Crystal; Symmetry; System; Method; Remark; Result; experimental value
manganese iron germanide (Mn3Fe2Ge3); P63/mcm, no. 193; point defect Os_Fe, 1-in-8 replacement; r2SCAN+rVV10; -; "mean density of states in a window of roughly ±0.4 eV centred on EF 0.471 states/eV per atom; spin polarization near the Fermi level -30.75 %; total spin magnetic moment of the cell 55.72 μB; maximum local spin moment 3.556 μB"; -
intermetallic Ca2Pt4AgGa3; P-4m2, no. 115; neutral point defect V_Ga (8-fold site), 30-atom host supercell; optB88-vdW; -; mean density of states in a window of roughly ±0.4 eV centred on EF 0.336 states/eV per atom; -
indium aluminum nitride (In2AlN3); P-3m1, no. 164; -; r2SCAN meta-GGA; -; atomic volume 11.2 A^3/atom; -
Ca2MnBr6; -; neutral Ca vacancy in a sheet, 27-atom cell, from the pure elements; r2SCAN+rVV10; doubtful: it includes the strain energy of another functional's geometry; energy of formation 7.59 eV; -
delafossite AlAgO2; R-3m, no. 166; -; DSH; -; "theoretical largest energy gap near the Fermi level 3.290 eV; theoretical E_gap (HOMO-LUMO) 3.290 eV"; band gap = 3.2 eV (3-layer polytype, powder, diffuse reflectance)
Ba2Pt2InSnGe4; P4mm; -; r2SCAN meta-GGA; -; atomic volume 23.5 A^3/atom; -
intermetallic Sc5Rh2Au; Fmmm, no. 69; neutral point defect V_Au, 32-atom host supercell; HSE06 hybrid DFT; -; mean density of states in a window of roughly ±0.4 eV centred on EF 0.669 states/eV per atom; -
InGa5N6; C2; (100) surface, 14.6 Å film; PBEsol+D3(BJ); doubtful: it includes the strain energy of another functional's geometry; specific surface energy 2.38 J/m²; -
TaFeIrAl; I-4m2; Zn substituting for Al, 1 in 8; GGA-PBEsol; -; "cell length a 4.283 angstrom; lattice parameter c 6.076 angstrom; average bond length at the dopant site (8 nearest neighbors) 2.650 angstrom; change in average atomic volume -0.304 %"; -
intermetallic Mg4La5Al; P4/mmm, no. 123; neutral point defect Al_Mg (14-fold site), 40-atom host supercell; r2SCAN meta-GGA; -; mean density of states in a window of roughly ±0.4 eV centred on EF 0.913 states/eV per atom; -
intermetallic La2PdAl6; P-3m1, no. 164; (10-10)-oriented surface, 5.2 Å thick; r2SCAN meta-GGA; -; theoretical bandgap energy 0.00 eV; -
intermetallic Co2Ni2Cu; P-3m1, no. 164; -; PBEsol+DMFT; -; "maximum PM-phase persistent d-shell moment 0.764 μB; maximum equal-time d-shell moment 1.603 μB; effective mass enhancement 2.092"; -